Simulation summary

Ta$_2$NbN$_3$ [Pmc2$_1$] (+0.5% (100) biaxial strain) was studied in PBE, where its D(E) averaged from about 0.4 eV below to about 0.4 eV above E$_F$ equals 0.124 states/eV per atom, its energy relative to the unstrained structure equals 1.079 meV per atom and its average in-plane stress (σ$_{xx}$ + σ$_{yy}$)/2 (tensile > 0) equals 3.200 GPa.
AcN [P63mc] was studied in r2SCAN, where its average volume per atom equals 25.0 A^3/atom.
Within PBE, ordered Ge$_{2.5}$Sn$_{0.5}$N$_4$ [Pm] is found to have an average volume per atom of 13.4 A^3/atom.
Ag$_2$FBr [Amm2] (pressurized to 4 GPa) was studied in AM05, where its D(E) averaged from about 0.2 eV below to about 0.2 eV above E$_F$ equals 0.030 states/eV per atom.
Within CHGNet 0.3.0 (machine-learned potential), CoCd$_5$O$_6$ [P3m1] is found to have a lowest ω$_{opt}$(Γ) (< 0 if imaginary) of 30.19 cm^-1.
InAlPAs [P3m1] was studied in HSE06, where its theoretical direct gap E$_g$,dir equals 1.536 eV.
Within PBEsol, Sr2ZrTiO6 [I4/m] (remark: without LO-TO splitting) is found to have an ω$_{max}$(Γ) of 807 cm^-1.
TaPt3 [Pm-3m] was studied in MACE-MPA-0 (machine-learned potential), where its Voigt–Reuss–Hill shear modulus equals 67.97 GPa, its isotropic Young's modulus in the Voigt–Reuss–Hill (VRH) scheme equals 186.5 GPa, its elastic constant C$_{11}$ equals 328.8 GPa, its elastic constant C$_{12}$ equals 200.1 GPa, its elastic constant C$_{44}$ equals 70.50 GPa and its Poisson's ratio from the Hill-averaged bulk and shear moduli equals 0.372.
ZnTiH$_6$ [Imma] was studied in PBE, where its E$_f$ equals 0.19 eV/atom.
Within PBEsol, Y$_6$InAlN$_8$ [C2/m] (remark: without LO-TO splitting) is found to have an ω$_{max}$(Γ) of 602 cm^-1.
Within r2SCAN, CoNi3Ag2Sn2 [Pm] is found to have a D(E) averaged from about 0.2 eV below to about 0.2 eV above E$_F$ of 0.562 states/eV per atom, a spin polarization around the Fermi energy of -24.67 % and a maximum local spin moment of 1.833 μ_B.
Within PET-OMat-S (machine-learned potential), In$_7$PAs$_6$ [R3] (remark: without LO-TO splitting) is found to have an ω$_{max}$(Γ) of 288 cm^-1.
Within WC, mohite (dicopper tin trisulfide) (+1.2% (001) biaxial strain) is found to have an energy relative to the unstrained structure of 2.410 meV per atom and an average in-plane stress (σ$_{xx}$ + σ$_{yy}$)/2 (tensile > 0) of 1.604 GPa.
Sr$_3$HfZr$_2$O$_9$ [P4/mmm] (+2% axial strain in the [001] direction) was studied in revTPSS, where its electron effective mass m* equals 0.50 m₀.
Within BLYP, InGaAlP3 [P3m1] is found to have an electron effective mass m* of 0.08 m₀.
Within MACE-MPA-0 (machine-learned potential), MgCdZn$_2$O$_4$ [Cm] is found to have a B$_0$ of 106 GPa.
La$_2$ScYO$_6$ [P2$_1$/c] was studied in r2SCAN, where its theoretical direct gap E$_g$,dir equals 4.781 eV.
ordered MoS$_{1.5}$Se$_{0.5}$ [R3m] was studied in r²SCAN+rVV10, where its theoretical direct gap E$_g$,dir equals 1.433 eV.
Within MACE-MPA-0 (machine-learned potential), Tl$_2$TeI$_6$ [Fm$\bar{3}$m] is found to have an average volume per atom of 44.7 A^3/atom. Measurements on Tl2TeI6 (P21/c) find a volume of 40.12 Å³/atom (diffraction).
Within PBE, RuIr$_2$ [Amm2] is found to have a D(E) averaged from about 0.2 eV below to about 0.2 eV above E$_F$ of 0.993 states/eV per atom.
A two-dimensional (2D) nanosheet of InSbSeTe$_2$ (constrained to the BiSbSeTe$_2$ lattice) was studied in HSE06, where its theoretical direct gap E$_g$,dir equals 1.260 eV.
Al$_3$As$_2$Sb [P3m1] was studied in PBEsol0, where its theoretical direct gap E$_g$,dir equals 1.893 eV.
Bi2InN3 [Immm] was studied in WC, where its theoretical band-gap energy equals 0.00 eV.
Within PBEsol, iron carbide (Fe$_3$C) [Pnma] (+1.5% (100) biaxial strain) is found to have a lattice constant a of 4.897 Å, a unit-cell parameter b of 6.761 Å, a unit-cell edge length c of 4.458 Å, a theoretical density of 8.080 g/cc, a mean nearest-neighbor separation of 1.954 Å and a d$_{min}$(Fe–first shell) of 1.943 Å. When Fe3C (Pnma) is measured, a = 5.084, b = 6.756, c = 4.517 Å (300 K, diffraction, on the paper's own axes). When unstrained Fe3C (cementite, Pnma) is measured, the density is 7.64 g/cm³.